Calculated properties

HISS run on MgPb2SSe2 (Cmc2_1, No. 36), constrained to the MgHg2SSe2 lattice finished: computed minimum direct energy gap = 0.892 eV
HSE06+D3 run on Zr3S2Se4 (R3), -2% uniaxial strain along [0001] finished: computed minimum direct energy gap = 1.919 eV, E_strained − E_unstrained = 0.907 meV atom⁻¹, tension-positive uniaxial stress = -0.535 GPa
DFT-PBEsol run on Cs2I6Po (I4/m, No. 87) finished: computed minimum direct energy gap = 1.696 eV
HSE06+D3 run on 3R-gallium selenide, under uniaxial strain of +0.8% in the [11-20] direction finished: computed minimum direct energy gap = 1.824 eV, E_strained − E_unstrained = 0.374 meV atom⁻¹, tension-positive uniaxial stress = 0.967 GPa; vs observed: unstrained GaSe (R3m): band gap 2.0 eV
DFT-PBEsol run on Zn4SSe2Te (Amm2) finished: computed minimum direct energy gap = 0.574 eV
hybrid DFT (HSE06) run on AlCaGaS2Se2 (P2_1, No. 4), ε_biax = +1.6% in the (010) plane, all other strains zero finished: computed minimum direct energy gap = 2.362 eV
HSEsol run on alpha-SnS (Pnma), +2% biaxial strain in the (100) plane, other dimensions held finished: computed minimum direct energy gap = 1.857 eV; vs observed: unstrained SnS (alpha-SnS, orthorhombic Pnma): smallest direct gap 1.3 eV (single crystal, 300 K, spectroscopic ellipsometry)
B1WC run on F6LiRb2Rh (Fm-3m, No. 225) finished: computed minimum direct energy gap = 4.023 eV
PBE0 run on AgAsSr2 (Fm-3m, No. 225) finished: computed minimum direct energy gap = 1.019 eV
hybrid DFT (HSE06) run on B2Ga3P5 (R3m, No. 160), constrained to the Ga3B2As5 lattice finished: computed minimum direct energy gap = 1.361 eV
PBE0-1/3 run on Ba4GeO8Si (Pmn2_1, No. 31), at 4 GPa finished: computed minimum direct energy gap = 8.034 eV
DFT-PBEsol run on Br6RbSnY (P312, No. 149), constrained to the RbScSnBr6 lattice finished: computed minimum direct energy gap = 3.406 eV
TPSS run on LiORb (P4/nmm, No. 129), constrained to the KLiO lattice finished: computed minimum direct energy gap = 3.568 eV
DFT-PBEsol run on Hf2GeN4 (I-42d), -1.2% uniaxial strain along [001] finished: computed minimum direct energy gap = 1.492 eV
HSE12 run on Hg3MgSe2Te2 (R3m, No. 160) finished: computed minimum direct energy gap = 0.334 eV, hole conductivity effective mass (directional harmonic mean) = 0.103 mₑ
DFT (LDA) run on Mg2CdZnTe4 (P-4m2) finished: computed minimum direct energy gap = 1.444 eV
DFT (LDA) run on CaMg2Sb2 (P-3m1, No. 164), biaxially strained by +1% in the (0001) plane finished: computed minimum direct energy gap = 1.116 eV
DD-RSH-CAM run on Ba2ZrTiN4 (P4mm), +1.2% biaxial strain in the (001) plane finished: computed minimum direct energy gap = 2.378 eV
vdW-DF-cx run on zinc selenide (P3m1, No. 156), biaxially strained by +3% in the (0001) plane finished: computed minimum direct energy gap = 1.048 eV; vs observed: unstrained ZnSe (sphalerite, F-43m): band gap 2.58 eV (at Γ)
hybrid DFT (HSE06) run on InLuSe2 (R-3m, No. 166) finished: computed minimum direct energy gap = 2.001 eV
hybrid DFT (HSE06) run on AgH5Rb4 (R-3m, No. 166) finished: computed minimum direct energy gap = 2.601 eV, hole conductivity effective mass (directional harmonic mean) = 1.300 mₑ
SCAN+rVV10 run on LiO (C2/m), at 3 GPa finished: computed minimum direct energy gap = 3.458 eV; vs observed: LiO (P63/mmc) at ambient pressure: optical gap 3.0 eV (powder, 295 K, UV/Vis diffuse reflectance)
hybrid DFT (HSE06) run on ordered Sc2Se0.5Te2.5 (R-3m, No. 166) finished: computed minimum direct energy gap = 1.655 eV
DFT (LDA) run on ordered Ga0.5Al0.5N (I-42d, No. 122), ε_biax = +2.4% in the (100) plane, all other strains zero finished: computed minimum direct energy gap = 2.619 eV